Computed values

Q: What does GLLB-SC give for vacancy-ordered double perovskite Cs2PbCl6 [Fm-3m]?
A: The calculated bandgap energy is 3.1 eV.

Task: estimate the PBEsol result for Ni7Pd [No. 225] (remark: without LO-TO splitting).
Answer: highest Γ-point phonon frequency 321 cm-1

Task: estimate the PBEsol result for TiCo2Al [P4/mmm].
Answer: formation energy from the elements -0.6 eV atom⁻¹
When TiCo2Al (Fm-3m) is measured, the formation enthalpy is -220 kJ/mol, or -0.57 eV/atom (powder, 298 K, high-temperature direct synthesis calorimetry).

Q: What does HSE06 give for Cd8SSe4Te3 [No. 156] (+1% (0001) biaxial strain)?
A: The calculated bandgap energy is 0.9 eV.

Task: estimate the PBEsol result for fcc Co.
Answer: electronic density of states near the Fermi level (within about 0.2 eV) 1.140 states/eV per atom, Fermi-surface average of v_F 3.768 10⁵ m/s, spin polarisation in the vicinity of the Fermi level -73.17 %, polycrystalline shear modulus in the Voigt-Reuss-Hill approximation 118.8 GPa, modulus of elasticity (Hill average) 307.3 GPa and elastic stiffness c11 340.9 GPa
Measurements on Co (Fm-3m) find a Young's modulus of 199.7 GPa (β (fcc), 298 K) and a C11 of 225 GPa (298 K). Measurements on Co (P63/mmc) find a shear modulus of 76.8 GPa (single crystal, Voigt-Reuss average of measured single-crystal constants).

Task: estimate the PBE result for BaSrNb2O6 [No. 123] (pressure: 3 GPa).
Answer: cell length a 5.767 angstrom, cell parameter along the c axis 4.059 angstrom, density 6.232 g cm⁻³, mean distance to the closest neighbouring atom 2.201 angstrom and avg. NN distance at the Nb site (6 neighbors) 2.036 angstrom

Q: What does HSE06@PBE give for Al4Se3S [No. 156]?
A: The calculated smallest valence-to-conduction band gap at the same k-point is 3.048 eV.

Q: What does PET-MAD-S 1.6 (machine-learned potential) give for SrSbP [No. 129] (+2.4% (001) biaxial strain)?
A: The strain energy per atom is 12.44 meV per atom and the average in-plane stress (tensile positive) is 2.713 GPa.